| Compound | Symmetry | Case | Method | Remark | Result | measured |
|---|---|---|---|---|---|---|
| gadolinium-doped HfO₂ in the polar Pca2_1 phase, Gd on 6.25% of cation sites with compensating V_O on 1.56% of O sites | - | (111) layer biaxially strained by 0%, one Hf₃₀Gd₂O₆₃ quasirandom cell, no configurational averaging | LDA | not checked against measurements | unit-cell dimension a 5.194 Å; b-axis lattice constant 4.998 Å; c lattice parameter 5.035 Å | - |
| magnesium- and hafnium-codoped wurtzite AlN, with 4.17% and 4.17% of cation sites occupied, respectively | - | fully relaxed Al₄₄Mg₂Hf₂N₄₈ supercell, one special quasi-random structure | LDA | not checked against measurements | unit-cell dimension a 3.120 Å; c lattice parameter 4.958 Å | - |
| wz-AlN with Zr and compensating vacancies on 18.8% and 6.25% of the cation lattice sites, respectively | - | fully relaxed Al₃₆Zr₉N₄₈ supercell, one special quasi-random structure | HSE06 | not checked against measurements | unit-cell dimension a 3.224 Å; c lattice parameter 4.953 Å | - |
| RhLa | Cmcm, No. 63 | b > c > a | r2SCAN | - | length of lattice vector a 3.972 Å; cell length b 11.518 Å; unit-cell parameter c 4.130 Å | - |
| layered-hexagonal AlN with zero layer buckling imposed | - | on a wurtzite-phase (0001) template at -2% epitaxial strain | r2SCAN | not checked against measurements | unit-cell dimension a 3.045 Å; c lattice parameter 4.525 Å | - |
| perovskite-phase SrTiO₃ with Ba occupying 4 of the Sr sites in 8 formula units | - | one quasi-random cell, (001) film at -1% biaxial strain, space group P42mc, pseudocubic axes a ≤ b | r2SCAN+rVV10 | not checked against measurements; for one orientation of the dopants | length of lattice vector a 3.911 Å; b-axis length 3.911 Å; unit cell parameter c 4.008 Å; volume per formula unit 61.29 Å³; mean interoctahedral B–X–B bond angle 174.0 degrees | - |
| HfN | Fm-3m | - | r2SCAN | - | length of lattice vector a 4.523 Å | a = 4.525 Å (rock-salt) |
| SrSnO₃ perovskite | - | P21/m film in (001) orientation, strained -2% along both in-plane directions, a ≤ b in the pseudocubic basis | r2SCAN+rVV10 | not checked against measurements | length of lattice vector a 3.957 Å; b-axis length 3.957 Å; unit cell parameter c 4.114 Å; volume per formula unit 64.41 Å³; mean interoctahedral B–X–B bond angle 158.1 degrees; maximum lattice angle deviation from 90° 0.2 degrees | - |
| polar orthorhombic (Pca21) HfO₂ with La on 6.25% of the cation sites and Nb on 6.25% of the cation sites | - | (001) layer biaxially strained by +2%, one Hf₂₈La₂Nb₂O₆₄ quasirandom cell, no configurational averaging | r2SCAN | not checked against measurements | unit-cell dimension a 5.382 Å; b-axis lattice constant 5.172 Å; c lattice parameter 5.047 Å | - |
| layered hexagonal AlN co-doped with 8.33 cat% Ca and 8.33 cat% Si, held flat | - | in-plane cell vectors of the wurtzite phase's (0001) plane scaled by 0% biaxial strain, one special quasi-random Al₄₀Ca₄Si₄N₄₈ cell | r2SCAN | not checked against measurements | unit-cell dimension a 3.145 Å; c lattice parameter 4.493 Å | - |
| wurtzite ZnO with Mg on 25% of the cation sites, with the dopants confined to every second basal plane | - | stress-free, Zn36Mg12O48 cell | r2SCAN+rVV10 | not checked against measurements | unit-cell dimension a 3.237 Å; c lattice parameter 5.163 Å | - |
| Heusler AlZrCu₂ | - | - | RPBE | - | length of lattice vector a 6.302 Å | a = 6.216 Å |
| yttrium-doped ZrO₂ in the polar Pca2_1 phase, Y on 6.25% of cation sites with compensating V_O on 1.56% of O sites | - | fully relaxed Zr₃₀Y₂O₆₃ supercell, one special quasi-random structure | HSE06 | not checked against measurements | unit-cell dimension a 5.278 Å; b-axis lattice constant 5.073 Å; c lattice parameter 5.111 Å | - |
| wurtzite AlN with Ca on 16.7% of the cation sites and Hf on 16.7% of the cation sites | - | (0001) film at +1% biaxial strain, one quasi-random Al32Ca8Hf8N48 cell | LDA | not checked against measurements | unit-cell dimension a 3.310 Å; c lattice parameter 5.023 Å | - |
| Zn/Si co-doped zinc-blende GaN (25% Zn and 25% Si, as fractions of cation sites) | - | fully relaxed Ga₂₄Zn₁₂Si₁₂N₄₈ supercell, one special quasi-random structure | LDA | not checked against measurements | unit-cell dimension a 4.390 Å | - |
| barium-doped HfO₂ in the polar Pca2_1 phase, Ba on 3.12% of cation sites with compensating V_O on 1.56% of O sites | - | (001) layer biaxially strained by 0%, one Hf₃₁BaO₆₃ quasirandom cell, no configurational averaging | r2SCAN+rVV10 | not checked against measurements | unit-cell dimension a 5.253 Å; b-axis lattice constant 5.019 Å; c lattice parameter 5.071 Å | - |
| polar orthorhombic (Pca21) ZrO2 with La on 12.5% of the cation sites, Ge on 6.25% of the cation sites and compensating vacancies on 3.12% of the O sites | - | stress-free, one quasi-random Zr26La4Ge2O62 cell | r2SCAN+rVV10 | not checked against measurements; the polar phase is strongly distorted; a more distorted form of the stress-free polar phase is lower | unit-cell dimension a 5.322 Å; b-axis lattice constant 5.144 Å; c lattice parameter 5.160 Å | - |
| LuCoGa5 | P4/mmm | - | r2SCAN | - | length of lattice vector a 4.143 Å; unit-cell parameter c 6.664 Å | a = 4.184, c = 6.718 Å (HoCoGa5-type tetragonal, single crystal) |
| perovskite CaTiO3 with 1 Sc for Ti and 1 Nb for Ti in 8 formula units | - | lowest arrangement found, stress-free, space group P1, pseudocubic axes a ≤ b ≤ c | PBEsol | not checked against measurements | length of lattice vector a 3.824 Å; b-axis length 3.839 Å; unit cell parameter c 3.847 Å; volume per formula unit 56.45 Å³; mean interoctahedral B–X–B bond angle 152.0 degrees; maximum lattice angle deviation from 90° 1.4 degrees | - |
| vacancy-compensated, anion-doped Pca2₁ ZrO₂ with N on 3.12% of anion sites and 1.56% of O sites empty | - | (111) epilayer, biaxial strain ε∥ = +2%, cell contents Zr₃₂O₆₁N₂ | PBEsol | not checked against measurements | unit-cell dimension a 5.295 Å; b-axis lattice constant 5.100 Å; c lattice parameter 5.112 Å | - |
| (Al, F) co-doped rutile TiO₂ with 1 Al replacing Ti and 1 F replacing O in 8 formula units | - | epitaxial (110) film at a biaxial strain of -2%, most stable of the arrangements tested, Cm phase, in the ideal rutile frame with a ≤ b | PBEsol | not checked against measurements | length of lattice vector a 4.571 Å; b-axis length 4.571 Å; unit cell parameter c 2.876 Å; volume per formula unit 30.01 Å³; maximum lattice angle deviation from 90° 2.9 degrees | - |
| Sr₃Ti₂O₇:Ca (Ruddlesden-Popper structure, 2 Ca in place of Sr per 2 f.u.) | - | lowest arrangement found, stress-free, space group Cc, the ideal Ruddlesden-Popper cell's axes a ≤ b | PBEsol | not checked against measurements | length of lattice vector a 3.881 Å; b-axis length 3.881 Å; unit cell parameter c 19.803 Å; volume per formula unit 149.14 Å³; mean interoctahedral B–X–B bond angle 168.4 degrees; maximum lattice angle deviation from 90° 0.4 degrees | - |
| B2 AgMg | - | - | PBEsol | - | length of lattice vector a 3.283 Å | a = 3.287 Å (CsCl type (B2)) |
| anatase TiO₂:Y,Ta (1 Y and 1 Ta at Ti sites, 16-formula-unit cell) | - | most favorable arrangement found, P1 symmetry, no external stress, a ≤ b in the ideal anatase frame | LDA | not checked against measurements | length of lattice vector a 3.769 Å; b-axis length 3.773 Å; unit cell parameter c 9.656 Å; volume per formula unit 34.33 Å³; maximum lattice angle deviation from 90° 0.4 degrees | - |